First-principles data

Q: What does HSE06 give for tetragonal BaMoO4?
A: The calculated Eg (direct) is 5.73 eV, the calculated Eg (with SOC) is 5.72 eV, the theoretical density is 4.88 g/cm3 and the formation energy with respect to competing phases is -145 meV atom⁻¹.
In experiments on BaMoO4 (I41/a), the optical gap is 4.3 eV (scheelite, powder, solid-state synthesis at 900 C, crystallite size 154 nm, UV-Vis absorption), the optical gap is 4.5 eV (scheelite, powder, ball-milled 5 h at 500 rpm, crystallite size 24 nm, UV-Vis absorption) and the density is 4.975 g/cm³ (298 K).

Task: estimate the HSE06 result for KYSiS4 [P2_1, #4].
Answer: calculated Eg (direct) 3.92 eV and calculated Eg (with SOC) 3.87 eV

Task: estimate the HSE06 result for CaC4O4 [I4_1/amd, #141].
Answer: calculated Eg (direct) 5.49 eV

Q: What does HSE06 give for GeSeS [P2_1/c, #14]?
A: The calculated Eg (direct) is 2.94 eV.

Q: What does HSE06 give for HgP4 [P-3m1, #164]?
A: The calculated Eg (direct) is 0.83 eV.

Task: estimate the HSE06 result for BaAl2O4 [P6_322, #182].
Answer: calculated Eg (direct) 5.81 eV
In experiments on BaAl2O4 (P63), the optical gap is 6.5 eV (roughly, at 10 K, by ultraviolet excitation spectroscopy, on a powder).

Task: estimate the HSEsol result for trirutile MgTa2O6.
Answer: calculated Eg (direct) 4.50 eV, calculated Eg (with SOC) 4.45 eV, theoretical density 7.96 g/cm3 and formation energy with respect to competing phases -43 meV atom⁻¹
In experiments on MgTa2O6 (P42/mnm), the optical gap is 4.28 eV (at an unstated temperature, from the absorption edge in transmission, on a single crystal).

Q: What does r²SCANh give for NaCa2OsO6 [P21/c]?
A: The calculated Eg (direct) is 0.92 eV, the theoretical density is 5.24 g/cm3 and the formation energy with respect to competing phases is -19 meV atom⁻¹.

Task: estimate the HSE06 result for chalcopyrite LiGaTe2.
Answer: calculated Eg (direct) 2.62 eV
In experiments on it, the band gap is 2.31 eV (chalcopyrite).

Task: estimate the HSE06 result for α-GaN.
Answer: calculated Eg (direct) 3.25 eV
When it is measured, the band gap is 3.5 eV (wurtzite).

Q: What does HSE06 give for Ga5N3S3 [Pmm2]?
A: The calculated Eg (direct) is 0.44 eV.

Task: estimate the HSE06 result for Zn3BeSe4 [P-43m, #215].
Answer: calculated Eg (direct) 2.99 eV and calculated Eg (with SOC) 2.85 eV

Task: estimate the HSE06 result for Ba3NF3 [P2_1/m, #11].
Answer: calculated Eg (direct) 2.63 eV and calculated Eg (with SOC) 2.27 eV

Task: estimate the HSE06 result for NaTa3O8 [Ibam, #72].
Answer: calculated Eg (direct) 4.44 eV and calculated Eg (with SOC) 4.26 eV

Task: estimate the HSE06 result for Sc6MoO12 [R-3, #148].
Answer: calculated Eg (direct) 4.06 eV, theoretical density 4.33 g/cm3 and formation energy with respect to competing phases 38 meV atom⁻¹

Task: estimate the HSEsol result for Al2GeTe [I-42d, #122].
Answer: calculated Eg (direct) 1.53 eV, calculated Eg (with SOC) 1.37 eV, theoretical density 4.02 g/cm3 and formation energy with respect to competing phases 0 meV atom⁻¹

Q: What does HSE06 give for Pb(C3H2O2N3)Br·H2O [Pna21]?
A: The calculated Eg (direct) is 4.42 eV, the calculated Eg (with SOC) is 4.18 eV, the theoretical density is 3.47 g/cm3 and the formation energy with respect to competing phases is 130 meV atom⁻¹.

Task: estimate the HSE06 result for Cu2Ga2Se3S [C2].
Answer: calculated Eg (direct) 1.60 eV
Experimentally, CuGaS0.5Se1.5 (alloy, I-42d) has an optical gap of 1.67 eV (absorption).

Q: What does HSE06 give for orthorhombic CaZrO3 [Pnma]?
A: The calculated Eg (direct) is 5.64 eV and the calculated Eg (with SOC) is 5.63 eV.

Task: estimate the HSE06 result for BiAl(BO3)2 [R-3, #148].
Answer: calculated Eg (direct) 5.80 eV

Task: estimate the HSE06 result for alpha-HfF4.
Answer: calculated Eg (direct) 8.28 eV and calculated Eg (with SOC) 8.27 eV

Q: What does HSE06 give for CuGa2AsTe2 [I-4m2, #119]?
A: The calculated Eg (direct) is 0.94 eV.

Q: What does HSE06 give for TeSO5 [P-1, #2]?
A: The calculated Eg (direct) is 4.85 eV, the theoretical density is 4.01 g/cm3 and the formation energy with respect to competing phases is -13 meV atom⁻¹.

Q: What does HSE06 give for InAsTe3 [P21/c]?
A: The calculated Eg (direct) is 1.23 eV and the calculated Eg (with SOC) is 1.15 eV.